Calculated properties

crystal & space group & system & theory & remark & result & expt. \\
\hline
BaSrHfZrO6 & Pmmm & - & r2SCAN & doubtful & hole effective mass m$_{h}$* harmonically averaged over directions 1.237 mₑ & - \\
V4W4SnSi3 & P-43m & - & vdW-DF-cx & - & N(E) within ~0.4 eV of E$_{F}$ 1.031 states/eV per atom; spin polarization near the Fermi level -7.81 %; maximum local spin moment 0.976 μB & - \\
S$_{3}$SeTiW & Cm & - & PBE+D3(BJ) & - & formation enthalpy -0.97 eV/atom & - \\
VWSe4 & - & sheet, +2% biaxial strain in its plane & LDA & - & total magnetic moment per atom 0.00 μB per atom & - \\
GeO$_{6}$Zr$_{2}$ & I4/mmm & - & WC & - & N(E) within ~0.2 eV of E$_{F}$ 0.057 states/eV per atom & - \\
Cd2LaTaN4 & I-4m2 & at 3 GPa & PBE & - & cell volume per atom 14.2 A^3/atom & - \\
K$_{3}$P & P6$_{3}$/mmc & - & PET-OMAD-S (machine-learned potential) & - & bulk modulus K 14 GPa & - \\
Cs$_{2}$S & P6$_{3}$/mmc & - & PBEsol & - & lowest Γ-point phonon frequency excluding acoustic modes (imaginary reported as negative) 21.59 cm^-1; ⟨ε$_{∞}$⟩ 4.538 & - \\
S$_{4}$TaY & P$\bar{4}$m2 & - & HSEsol & doubtful: the step to a band edge, which was taken from another method's bands, may not hold here & calculated minimum direct energy gap 0.659 eV & - \\
In2GaAlO6 & P-6m2 & -0.75% (0001) biaxial strain & HSE06@PBE & - & calculated minimum direct energy gap 3.876 eV & - \\
BiVO2Se2 & Cmmm & on the lattice of BiTaO2Se2 & PBE & - & calculated E$_{g}$ 0.00 eV & - \\
SnO & Pmn21 & - & LDA & - & cell volume per atom 17.7 A^3/atom & SnO (P4/nmm): volume = 17.48 Å³/atom (diffraction) \\
N$_{5}$Ta$_{4}$V & P$\bar{6}$m2 & - & PBEsol & - & cell volume per atom 10.3 A^3/atom & - \\
AlGa$_{5}$N$_{6}$ & Cm & - & PET-OMAD-S (machine-learned potential) & - & formation enthalpy -0.76 eV/atom & - \\
rock-salt SrTe & - & (111)-plane biaxial strain: -1.2% & PBEsol & - & static dielectric constant 11.3 & - \\
wurtzite SiGe & P63mc & +2.4% biaxial strain in the (11-20) plane, other dimensions held & LAK & - & calculated minimum direct energy gap 0.936 eV & - \\
Ge$_{2}$Si$_{2}$Ti$_{3}$W & Pm & (001)-plane biaxial strain: -3.6% & PBEsol & doubtful: the average over energy may be far from the value at the Fermi level itself, and can even change the other way & N(E) within ~0.2 eV of E$_{F}$ 0.473 states/eV per atom & - \\
Sc2InGaSe6 & R3 & - & MS2 & doubtful: it includes the strain energy of another functional's geometry & formation enthalpy -1.12 eV/atom & - \\
rock-salt CSi & - & - & r2SCAN & - & N(E) within ~0.2 eV of E$_{F}$ 0.100 states/eV per atom; relative energy E$_{rel}$ (reference: P3m1 structure) 834.5 meV/atom & - \\
AsMn$_{2}$SbZn$_{2}$ & P4mm & - & PET-OMat-S (machine-learned potential) & without LO-TO splitting & top zone-centre optical mode 212 cm^-1 & - \\
HfTa2Nb3C6 & Cm & -1.5% biaxial strain in the (100) plane & PBE & - & N(E) within ~0.4 eV of E$_{F}$ 0.316 states/eV per atom & - \\
Ge$_{2}$O$_{5}$Y$_{2}$ & P$\bar{3}$m1 & - & PBEsol & doubtful: it includes the strain energy of another functional's geometry & formation enthalpy -2.20 eV/atom & - \\
AlLiN$_{4}$Si$_{2}$ & I$\bar{4}$ & - & r2SCAN & - & calculated minimum direct energy gap 4.227 eV & - \\
cubic O$_{3}$PbTi & - & under 2.5 GPa & rev-vdW-DF2 & - & cell volume per atom 12.1 A^3/atom & O3PbTi (P4mm) at ambient pressure: volume = 12.62 Å³/atom (298 K, diffraction) \\